Calculated properties

- F (R-3m), at 4 GPa: HSE06+D3 (remark: doubtful: two programs disagree under rVV10) calculated smallest direct gap 5.540 eV
- PF5 (P63/mmc), at 1.5 GPa: HSE06+D3 calculated smallest direct gap 10.16 eV
- Al5P3Sb2 (R3m): HISS calculated smallest direct gap 1.762 eV, hole effective mass m_h* harmonically averaged over directions 0.266 m_e
- hafnium tin oxide HfSnO4 (Cmmm), (001) plane strained biaxially by -4.5%, remaining dimensions unchanged: HSE calculated smallest direct gap 4.841 eV
- PbAs2O6 (P-31m), in the CdAs2O6 lattice: HSE calculated smallest direct gap 3.594 eV
- barium iridium hydride Ba2IrH5 (I4mm), in the Sr2IrH5 lattice: SOGGA calculated smallest direct gap 0.505 eV
- InAl3P2As2 (Amm2), ε_[100] = +1.2%, uniaxial: AK13 calculated smallest direct gap 2.334 eV
- CsRb4Cl5 (Immm): HSE calculated smallest direct gap 6.190 eV
- Ag2POF5 (Imm2): GGA-PBEsol calculated smallest direct gap 1.915 eV
- zinc blende ZnTe: CAM-B3LYP calculated smallest direct gap 4.742 eV [experiment: band gap = 2.39 eV (2 K)]
- Mo2CrS2Se4 (P3m1), biaxially strained by -3% in the (0001) plane: HSE (remark: not the ground state; doubtful) calculated smallest direct gap 0.277 eV
- gallium sulfide GaS (Pnnm): HISS calculated smallest direct gap 3.206 eV [experiment: GaS (P63/mmc): smallest direct gap = 2.83 eV (single crystal, 298 K, peak position, possibly excitonic, reflection peak)]